First-principles data

GGA-PBEsol run on tetragonal Fe2 Hf2 In1 in #127 finished: E_f = -0.22 eV atom⁻¹
HSE run on hexagonal iron monoboride (FeB) in #187, -0.75% [1-100] uniaxial strain finished: cell volume per atom = 7.8 A^3/atom [experiment: unstrained FeB (Pnma): volume = 8.23 Å³/atom (300 K, diffraction)]
PET-OMat-S (machine-learned potential) run on rhombohedral Cd2 S7 Zn5 in #160 finished: E_f = -0.74 eV atom⁻¹
GGA-PBEsol run on Nb2Pt2GeSi in Pmc21, on the lattice of Nb2Ni2GeSi finished: electronic DOS in a window of about ±0.4 eV centered on the Fermi energy = 0.522 states/eV per atom
HSE run on orthorhombic barium magnesium fluoride (BaMgF₄) in #63, +3% [010] uniaxial strain finished: cell length a = 4.159 Å, lattice constant b = 14.96 Å, c-axis lattice parameter = 5.724 Å, crystal density = 4.432 g/cc, average nearest-neighbor distance ⟨dNN⟩ = 2.086 Å, distance from barium to the closest atom in its first coordination shell = 2.610 Å [experiment: unstrained BaMgF4 (Cmc21): density = 4.5 g/cm³]
HSE run on orthorhombic Al1 As1 B2 N2 in #42 finished: calculated bandgap = 1.73 eV
EV93 run on tetragonal Br5 K2 S1 Ta1 in #107 (remark: doubtful) finished: me* = 1.40 mₑ
r²SCAN run on β-silver gallium oxide, (100) biaxial strain, ε = -0.5% finished: me* = 0.24 mₑ
PBEsol+DMFT run on orthorhombic Pd1 Pt1 Rh6 in #65 finished: largest lasting magnetic moment of any d shell in the paramagnetic regime = 0.183 Bohr magnetons, largest unscreened (instantaneous) d-shell local moment = 1.322 Bohr magnetons, mass enhancement m*/m = 1.230
HSE run on LaYO3 in R-3, R-3 order with 61% unlike pairs finished: cell volume per atom = 15.9 A^3/atom
HSE run on tetragonal Ga5 Sn3 in #123 (remark: doubtful: it relaxed to a cell whose proportions differ from the given one's by over 8%; without LO-TO splitting) finished: highest-frequency Γ mode without LO–TO splitting = 137 cm^-1
HSE run on monoclinic F6 Fe1 Ga1 In1 in #5 finished: magnetic moment per atom = 0.44 μ_B/atom
r²SCAN run on tetragonal Al2 Fe1 Hf2 Ir2 Ni1 in #115 finished: E_f = -0.78 eV atom⁻¹
GGA-PBEsol run on tetragonal Ni1 Sb2 U1 in #129 (remark: not the ground state) finished: wavenumber of the lowest-lying optical phonon at the Brillouin zone centre (negative if imaginary) = -32.69 cm^-1
PET-OMAD-S (machine-learned potential) run on monoclinic Cd1 In1 La1 Se2 Te1 in #6 finished: cell volume per atom = 31.3 A^3/atom
GGA-PBEsol run on Y2Ni8SiGe in Immm finished: E_f = -0.59 eV atom⁻¹
HSE06+D3 run on trigonal S1 Se9 Zr5 in #156, (0001) biaxial strain, ε = -1% finished: cell volume per atom = 25.3 A^3/atom
GGA-PBEsol run on orthorhombic Au2 Ba1 Hf1 Te4 in #23 finished: E_f = -0.63 eV atom⁻¹
r2SCAN+D3(BJ) run on Mo2VReS8 in Imm2, +1.2% biaxial strain in the (010) plane finished: harmonic mean of the directional hole effective masses = 0.774 mₑ, energy relative to the unstrained structure = 4.278 meV/atom, ⟨σ∥⟩ (tension positive) = 3.315 GPa
MVS run on La3CoAlS7 in P63, spins ferromagnetic finished: magnetic moment per atom = 0.25 μ_B/atom
DD-RSH-CAM run on trigonal In1 O8 Sc1 Se2 in #164 finished: photon energy at which the absorption coefficient reaches 10 μm⁻¹ = 6.175 eV, reflectance at 589 nm = 6.726 %, real refractive index (589 nm) = 1.700, k (589 nm) = 0.000, real refractive index (193 nm) = 2.015, k (193 nm) = 0.141
r²SCAN run on hexagonal lithium niobite (LiNbO₂) in #194, +1.5% [1-100] uniaxial strain finished: harmonic mean of the directional hole effective masses = 0.643 mₑ, energy relative to the unstrained structure = 2.522 meV/atom, uniaxial tensile stress (negative in compression) = 5.967 GPa
LDA run on Fe4IrMnSi2 in P-4m2 finished: electronic DOS in a window of about ±0.2 eV centered on the Fermi energy = 0.993 states/eV per atom, spin polarization near the Fermi level = 41.29 %, largest local magnetic moment (spin contribution) = 2.301 Bohr magnetons, M_orb for the most magnetic atomic species = 0.037 Bohr magnetons
PBEsol+D3 run on tetragonal F4 I1 N1 O1 in #108, under 1 GPa (remark: doubtful) finished: harmonic mean of the directional hole effective masses = 6.347 mₑ
SOGGA run on tetragonal N2 Ni1 O1 Sr3 in #123, same cell size and shape as Ba₃NiN₂O finished: largest local magnetic moment (spin contribution) = 0.978 Bohr magnetons
TM run on monoclinic Ir2 Pd3 Ru1 Si3 in #8 (remark: doubtful: it includes the strain energy of another functional's geometry) finished: total-energy difference E − E(ordered Amm2) = 1.037 meV/atom
mBEEF run on rhombohedral gallium(II) sulfide (GaS) in #166, under 4 GPa finished: me* = 0.47 mₑ
MS-B86bl run on MnFe2Si in Fm-3m finished: cell volume per atom = 10.7 A^3/atom [experiment: volume = 10.92 Å³/atom (diffraction)]
r²SCAN run on monoclinic Fe3 Pd8 in #12 finished: cell volume per atom = 14.3 A^3/atom
HSE06+D3 run on RuO4 in C2/c, +1% biaxial strain in the (001) plane finished: calculated bandgap = 3.90 eV
r2SCAN+rVV10 run on tetragonal Li3 Mg1 Pd18 V2 in #107 finished: magnetic moment per atom = 0.09 μ_B/atom
SOGGA11-X run on triclinic C₁₂H₁₀P₂Te₂ in #1, under 2 GPa finished: calculated smallest direct gap = 2.914 eV